We ran PET-OMAD-S (machine-learned potential) on CdGaSbSe (space group R3m) (biaxially strained by -1% in the (0001) plane) and found that its V/N is 27.9 Å3/atom.
We ran GGA-PBEsol on Ga3AlN4 (space group P3m1) (biaxially strained by -2.4% in the (0001) plane) and found that its V/N is 10.8 Å3/atom.
Measurements on unstrained Au3In (Pmmn) find a volume of 17.98 Å³/atom (diffraction). We ran HSE on ε-Au3In (biaxially strained by -1.5% in the (001) plane) and found that its V/N is 18.2 Å3/atom.
We ran MACE-MPA-0 (machine-learned potential) on Mn5Ga (space group Cmmm) (remark: doubtful: it relaxed to a cell whose proportions differ from the given one's by over 8%; without LO-TO splitting) and found that its maximum zone-center phonon frequency (no LO-TO splitting) is 248 cm^-1.
We ran PET-MAD-S 1.6 (machine-learned potential) on WAu (space group Cmme) and found that its formation energy per atom is 0.24 eV per atom.
When Fe5Ga (space group Cmmm) (biaxially strained by +1.6% in the (001) plane) is calculated with MS-PBEl, the total magnetic moment per atom is 2.05 Bohr magnetons per atom.
When Ta2Zr2VN5 (space group P-6m2) is calculated with GGA-PBEsol, the room-temperature resistivity is 35.2 μΩ cm.
When PdZn3N (space group Pm-3m) is calculated with OFR2, the V/N is 13.1 Å3/atom.